Calculated properties

We ran PBEsol on Sn3Si2 (R-3m) (at 1 GPa) and found that its V/N is 27.9 Å³ per atom. We ran HSE06 on CuFe4Hf (F-43m, cubic) and found that its V/N is 14.2 Å³ per atom. When ScTe (scandium monotelluride) (P6_3/mmc, hexagonal) (+1.5% (10-10) biaxial strain) is calculated with r2SCAN, the V/N is 25.8 Å³ per atom. Measurements on unstrained ScTe (P63/mmc) find a volume of 24.71 Å³/atom (293 K, diffraction). We ran PET-MAD-S 1.6 (machine-learned potential) on Ba2SeH2 (I4/mmm) (+1.6% uniaxial strain along [100]) and found that its V/N is 24.4 Å³ per atom. When Au7Ge (Fm-3m, cubic) is calculated with OFR2, the V/N is 17.3 Å³ per atom. When Al8Ti (I4/mmm, tetragonal) is calculated with PBEsol, the V/N is 16.1 Å³ per atom. When elpasolite AlCs2F6K is calculated with PBEsol, the V/N is 17.2 Å³ per atom. When C5CrSi3W (P3m1, trigonal) is calculated with r2SCAN, the V/N is 11.1 Å³ per atom. We ran MACE-MPA-0 (machine-learned potential) on PbSi4O9 (C2) and found that its V/N is 11.5 Å³ per atom. When La2LiO6Ru (C2/m, monoclinic) (-3.6% (001) biaxial strain) is calculated with SevenNet-l3i5 (machine-learned potential), the V/N is 12.0 Å³ per atom. Experimentally, unstrained La2LiO6Ru (P21/c) has a volume of 12.20 Å³/atom (diffraction). We ran PBEsol on Bi2SbS2 (C2/m) and found that its V/N is 26.7 Å³ per atom. We ran MACE-MPA-0 (machine-learned potential) on In7P4Sb3 (R3m, rhombohedral) and found that its V/N is 30.4 Å³ per atom.